tetragonal BaWO4 / HSE06+D3 (remark: without LO-TO splitting) / highest-frequency Γ mode without LO–TO splitting: 967 1/cm [experiment: highest zone-centre phonon = 924 cm⁻¹ (scheelite, tetragonal, powder, Raman)]
zero-dimensional perovskite Cs4PbBr6 (R-3c) / DFT-LDA (remark: without LO-TO splitting) / highest-frequency Γ mode without LO–TO splitting: 129 1/cm [experiment: Cs4PbBr6 (R-3c): highest zone-centre phonon = 126 cm⁻¹ (film, Raman spectroscopy)]
scheelite-type BaMoO4 / optB86b-vdW (remark: without LO-TO splitting) / highest-frequency Γ mode without LO–TO splitting: 879 1/cm [experiment: highest zone-centre phonon = 892 cm⁻¹ (spontaneous Raman)]
Cu2ZnSnSe4 (I-42m) / vdW-DF-cx (remark: without LO-TO splitting) / highest-frequency Γ mode without LO–TO splitting: 222 1/cm [experiment: Cu2ZnSnSe4 (I-4): highest zone-centre phonon = 236 cm⁻¹ (powder, Raman)]
1T-ZrS2 (P-3m1) / revPBE+D3 (remark: without LO-TO splitting) / highest-frequency Γ mode without LO–TO splitting: 333 1/cm [experiment: highest zone-centre phonon = 334 cm⁻¹ (1T trigonal, 300 K, micro-Raman spectroscopy)]
tenorite (CuO) / PBE+D3 (remark: without LO-TO splitting) / highest-frequency Γ mode without LO–TO splitting: 530 1/cm [experiment: highest zone-centre phonon = 633.5 cm⁻¹ (monoclinic tenorite, powder, in situ Raman)]
3R-CuFeO2 / rVV10 (remark: without LO-TO splitting) / highest-frequency Γ mode without LO–TO splitting: 648 1/cm [experiment: highest zone-centre phonon = 692.3 cm⁻¹ (rhombohedral delafossite, single crystal, Raman spectroscopy)]
alpha-KHF2 / RPBE (remark: without LO-TO splitting) / highest-frequency Γ mode without LO–TO splitting: 1322 1/cm [experiment: highest zone-centre phonon = 1450 cm⁻¹ (infrared absorption between 90 and 293 K)]